Ni8GeSi7 (space group Pm), +3% uniaxial strain along [100] / PBE / maximum distance from Si to its first-shell neighbors 2.717 Å / average transverse strain -1.253 %
wurtzite aluminium arsenide (space group P63mc) / PBEsol / volume 22.9 Å³/atom; vs expt.: AlAs (F-43m): volume 22.67 Å³/atom (diffraction)
Sn2GeSiO8 (space group C2), +3% [100] uniaxial strain, lateral dimensions fixed / RPBE / strain energy 1.308 meV/atom / uniaxial stress (tension positive) 0.809 GPa
TaNb3N4 (space group Pmm2) / PBE / effective mass of electrons 0.48 m_0
PbSb2O6 (lead metaantimonate) (space group P-31m) / PBE / unit-cell parameter a 5.367 Å / c-axis lattice parameter 5.468 Å / crystallographic density Dx 6.655 g/cm³ / mean distance to the closest neighbouring atom 2.083 Å / smallest first-neighbour distance of antimony 2.018 Å / maximum distance from Sb to its first-shell neighbors 2.018 Å; vs expt.: a = 5.298, c = 5.375 Å (hexagonal, X-ray diffraction)
zinc blende boron monoarsenide, +3.38% [110]/[001] shear strain / LDA / effective mass of electrons 0.30 m_0
SnSi3 (space group R3m) / HSE06 / calculated smallest direct gap 0.974 eV
BaSrTi2O6 (space group P4/mmm), +2% uniaxial strain along [110], other dimensions held / rigid-ion Morse (force field) / strain energy 3.428 meV/atom / uniaxial stress (tension positive) 4.265 GPa
TiFe3N (space group Pm-3m) / PBEsol / unit-cell parameter a 3.718 Å / crystallographic density Dx 7.411 g/cm³ / mean distance to the closest neighbouring atom 2.013 Å
CrTaSe4, sheet, -0.8% uniaxial strain along a shortest lattice vector / optB88-vdW / work function Φ 5.36 eV
HfSnO4 (space group I41md), at 15 gigapascals / MACE-MPA-0 (machine-learned potential) / volume 11.9 Å³/atom
GaBNP (space group P-6m2) / HSE03 / calculated bandgap 0.59 eV
Mg3CdZn2O6 (space group Cm), biaxially strained by +1% in the (001) plane / SevenNet-0 (machine-learned potential) / strain energy 1.168 meV/atom / mean in-plane stress σ∥ (positive = tensile) 1.447 GPa
Ge3Si5 (space group Amm2), -2.4% uniaxial strain along [010] / LDA / strain energy 6.012 meV/atom / uniaxial stress (tension positive) -3.887 GPa
CaPb2Zr3O9 (space group Amm2), +2% [010] uniaxial strain, lateral dimensions fixed / PBEsol / mean distance to the closest neighbouring atom 2.087 Å / smallest first-neighbour distance of lead 2.324 Å / maximum distance from Pb to its first-shell neighbors 2.324 Å
Li3Fe4ZnO8 (space group P-1) / PBE+U / E_f -1.85 eV atom⁻¹